Computed values

1. LuNiAl (Pnma): r²SCAN ΔEf -0.64 eV atom⁻¹
2. NiCo(CN2)2 (P-6m2): r2SCAN+rVV10 ΔEf 0.04 eV atom⁻¹
3. B3C7Sc3 (Pm): GGA-PBE ΔEf -0.34 eV atom⁻¹
4. B2 ClNa (Pm-3m): GGA-PBE ΔEf -1.69 eV atom⁻¹ [experiment: ClNa (halite, Fm-3m): formation enthalpy = -411.15 kJ/mol (298 K)]
5. CrFe3O6 (Cm): r2SCAN+U ΔEf -1.81 eV atom⁻¹
6. CoFeO3 (R3c): PBE+U ΔEf -1.38 eV atom⁻¹
7. Cl6CrCuRb2 (P-3m1): r2SCAN+U ΔEf -1.61 eV atom⁻¹
8. SrFe4Al8 (I4/mmm): r²SCAN ΔEf -0.25 eV atom⁻¹
9. YGa(BO3)2 (R-3): r²SCAN ΔEf -2.85 eV atom⁻¹
10. As2Mn5O12 (R-3): r²SCAN ΔEf -1.79 eV atom⁻¹
11. BBe2SiV2 (Cmcm): r²SCAN ΔEf -0.36 eV atom⁻¹
12. AuCd2InSe4 (I-4): r2SCAN+rVV10 ΔEf -0.52 eV atom⁻¹
13. trigonal Cl9Cs3Sb2 (P-3m1): r2SCAN+rVV10 ΔEf -1.72 eV atom⁻¹
14. AsFePt5 (P4/mmm): r²SCAN ΔEf -0.30 eV atom⁻¹
15. α-MoTe2: rev-vdW-DF2 ΔEf -0.25 eV atom⁻¹ [experiment: MoTe2 (P21/m): formation enthalpy = -84 kJ/mol (powder, 298.15 K, quoted from O'Hare and Hope)]
16. F6In2Zr (P-3m1): r²SCAN ΔEf -3.05 eV atom⁻¹
17. AgCdHg2Na4 (P-4m2): r²SCAN ΔEf -0.14 eV atom⁻¹
18. CrO3 (R3): r2SCAN+rVV10 ΔEf -1.54 eV atom⁻¹ [experiment: CrO3 (Ama2): formation enthalpy = -589.5 kJ/mol (298.15 K)]
19. OSSrZn (P63mc): r²SCAN ΔEf -2.05 eV atom⁻¹
20. O2PbRbTl (C2/m): r2SCAN+rVV10 ΔEf -1.17 eV atom⁻¹
21. AgBr2Cs (I-4m2): r2SCAN+rVV10 ΔEf -1.23 eV atom⁻¹
22. NHCl (P2): r2SCAN+rVV10 ΔEf -0.10 eV atom⁻¹
23. F6LaTl (P1): r²SCAN ΔEf -3.23 eV atom⁻¹
24. CmRu2Si2 (I4/mmm): r²SCAN ΔEf -0.90 eV atom⁻¹